First-principles data

We ran PET-OMat-S (machine-learned potential) on zinc-blende gallium arsenide and found that its mean atomic volume is 23.8 Å³/atom. Experiment gives it a volume of 22.59 Å³/atom (diffraction).
When ScGaN2 [R-3m] (+1% biaxial strain in the (0001) plane) is calculated with PET-OMAD-S (machine-learned potential), the mean atomic volume is 10.4 Å³/atom.
We ran MACE-MPA-0 (machine-learned potential) on Au2BiSn [P-6m2] and found that its mean atomic volume is 25.2 Å³/atom.
We ran CHGNet 0.3.0 (machine-learned potential) on double perovskite Ba2LaIrO6 [R-3] and found that its mean atomic volume is 16.2 Å³/atom.
We ran DFT-LDA on B2 ruthenium aluminide (P = 12 GPa) and found that its mean atomic volume is 12.4 Å³/atom. In the lab, RuAl (Pm-3m) at ambient pressure shows a volume of 13.39 Å³/atom (diffraction).
When La2PSe [P4/mmm] is calculated with GGA-PBEsol, the mean atomic volume is 26.9 Å³/atom.
When Be2SeS [P-4m2] (4:4 superlattice) is calculated with PET-OMAD-S (machine-learned potential), the mean atomic volume is 15.5 Å³/atom.
When B4 zinc oxide is calculated with GGA-PBE, the mean atomic volume is 12.2 Å³/atom. In experiments on it, the volume is 11.90 Å³/atom (298 K, diffraction).
We ran r²SCAN on KO3Br [R3m] and found that its mean atomic volume is 16.8 Å³/atom. When it is measured, the volume is 16.95 Å³/atom (diffraction).
We ran optB86b-vdW on B2 MgAg [Pm-3m] and found that its mean atomic volume is 18.0 Å³/atom. Measurements on MgAg (Pm-3m) find a volume of 18.16 Å³/atom (diffraction).
We ran TPSS on rock-salt CaTe [Fm-3m] (-1% biaxial strain in the (111) plane) and found that its mean atomic volume is 32.2 Å³/atom. As measured, unstrained CaTe (Fm-3m) has a volume of 31.93 Å³/atom (diffraction).
When fluorite-type PtAl2 [Fm-3m] is calculated with GGA-PBEsol, the mean atomic volume is 17.1 Å³/atom. When it is measured, the volume is 17.20 Å³/atom (diffraction).
We ran PET-OMat-S (machine-learned potential) on antifluorite Na2Se [Fm-3m] (+1% biaxial strain in the (110) plane) and found that its mean atomic volume is 27.2 Å³/atom. As measured, unstrained Na2Se (Fm-3m) has a volume of 26.31 Å³/atom (diffraction).
When Ti3CN2 [I4/mmm] is calculated with r²SCAN, the mean atomic volume is 9.7 Å³/atom.
When Au5Ag [R32] is calculated with GGA-PBEsol, the mean atomic volume is 17.0 Å³/atom.
We ran GGA-PBE on alpha-tin (+0.5% equibiaxial strain in (001)) and found that its mean atomic volume is 37.5 Å³/atom. As measured, unstrained Sn (Fd-3m) has a volume of 34.19 Å³/atom (diffraction).
When nitratine (NaNO3) [R-3c] (at 2.5 GPa) is calculated with SCAN, the mean atomic volume is 11.1 Å³/atom. Experimentally, NaNO3 (R-3c) at ambient pressure has a volume of 12.48 Å³/atom (293 K, diffraction).
When tantalum arsenide (TaAs) [I41md] is calculated with DFT-LDA, the mean atomic volume is 16.7 Å³/atom.
When hafnon (hafnium silicate) is calculated with GGA-PBEsol, the mean atomic volume is 10.7 Å³/atom. In experiments on HfSiO4 (I41/amd), the volume is 10.73 Å³/atom (diffraction).
When In3AlSb4 [P-43m] is calculated with PET-OMAD-S (machine-learned potential), the mean atomic volume is 33.1 Å³/atom.
We ran GGA-PBE on Na4HI3 [Pm-3m] and found that its mean atomic volume is 32.0 Å³/atom.
When AlB3N4 [P-4m2] is calculated with GFN1-xTB (tight binding), the mean atomic volume is 7.2 Å³/atom.
We ran TPSS on B2 YRh and found that its mean atomic volume is 19.8 Å³/atom. Experimentally, it has a volume of 19.77 Å³/atom (diffraction).
We ran GGA-PBEsol on NbMo2 [P-3m1] and found that its mean atomic volume is 16.0 Å³/atom.